First-principles data

We ran r2SCAN on ordered Mg0.75Cd0.25S [Pmn2_1, no. 31] and found that its formation energy is -1.44 eV/atom. We ran PBEsol on La2Zn5Al [Amm2, no. 38] and found that its formation energy is -0.36 eV/atom. When Pr2Pd2Ag [P4/mbm, no. 127] is calculated with r2SCAN, the formation energy is -0.67 eV/atom. We ran r2SCAN on Ba3Nb16O23 [Cmmm] and found that its formation energy is -2.63 eV/atom. When η-Nb3Fe3N [Fd-3m] is calculated with r2SCAN, the formation energy is -0.48 eV/atom. When Zr2TaRu5B2 [P4/mbm, no. 127] is calculated with r2SCAN, the formation energy is -0.72 eV/atom. When MgGa2SiN4 [Pmn2_1, no. 31] is calculated with HSE06+D3, the formation energy is -1.02 eV/atom. We ran r²SCAN+rVV10 on Pt2Mo-type MoNi2 [Immm, no. 71] and found that its formation energy is -0.04 eV/atom. When Mg15PdS16 [Im-3m] is calculated with r²SCANh, the formation energy is -1.60 eV/atom. When Ti4Nb3Al9 [P4/mmm, no. 123] is calculated with r2SCAN, the formation energy is -0.40 eV/atom. When Y5Pb3 [P6_3/mcm, no. 193] is calculated with r2SCAN, the formation energy is -0.74 eV/atom. As measured, Y5Pb3 (P63/mcm) has a formation enthalpy of -519 kJ/mol (give or take 0.037, by direct synthesis calorimetry). When double perovskite NaLaMgWO6 [C2/m, no. 12] is calculated with HSE06, the formation energy is -2.72 eV/atom. We ran r2SCAN on K24Ag7SbF48 [P-1, no. 2] and found that its formation energy is -2.43 eV/atom. When ordered Hg0.125Cd1.875BeO3 [P1, no. 1] is calculated with r²SCANh, the formation energy is -1.71 eV/atom. We ran r²SCAN+rVV10 on HoH2I [R-3m] and found that its formation energy is -1.06 eV/atom. We ran r2SCAN on HfNb3Al2C2 [P6_3/mmc, no. 194] and found that its formation energy is -0.64 eV/atom. We ran r²SCAN+rVV10 on Ag3BiTe4 [P2/m, no. 10] and found that its formation energy is -0.06 eV/atom. When β-Mg3Sb2 is calculated with r²SCAN+rVV10, the formation energy is -0.49 eV/atom. Experiment gives Mg3Sb2 (P-3m1) a formation enthalpy of -300.1 kJ/mol. We ran r2SCAN on CrSi23O48 [C2, no. 5] and found that its formation energy is -2.97 eV/atom. When Sc5Sb4Te [Immm] is calculated with r2SCAN, the formation energy is -1.18 eV/atom. When MgHg2Cd2Te5 [I-4m2] is calculated with r²SCANh, the formation energy is -0.56 eV/atom. When Dy2Ni2Cu [Immm] is calculated with r2SCAN, the formation energy is -0.39 eV/atom. When Ce2W2Si2C [C2/m, no. 12] is calculated with r2SCAN, the formation energy is -0.50 eV/atom. We ran r2SCAN on Pd5AgP [P4/mmm, no. 123] and found that its formation energy is -0.33 eV/atom. When MgGa2Te4 [P-3m1, no. 164] is calculated with HSE06+D3, the formation energy is -0.54 eV/atom. We ran HSE06 on LuInO3 [Ibca, no. 73] and found that its formation energy is -2.62 eV/atom. We ran r2SCAN on B-type Y2O3 and found that its formation energy is -3.84 eV/atom. In experiments on Y2O3 (Ia-3), the formation enthalpy is -1900 kJ/mol, or -3.9 eV/atom (298 K). We ran r2SCAN on DyIr6B4 [Pmmm, no. 47] and found that its formation energy is -0.40 eV/atom. We ran r2SCAN on GaZr6N4 [P63/mmc] and found that its formation energy is -1.51 eV/atom. When ordered MoTe1.5Se0.5 [P6_3/mmc, no. 194] is calculated with r²SCAN+rVV10, the formation energy is -0.41 eV/atom. When Ho3GaO6 [Cmc2_1, no. 36] is calculated with HSE06, the formation energy is -3.32 eV/atom. When SrIn2P2 [P6_3/mmc, no. 194] is calculated with HSE06, the formation energy is -0.71 eV/atom.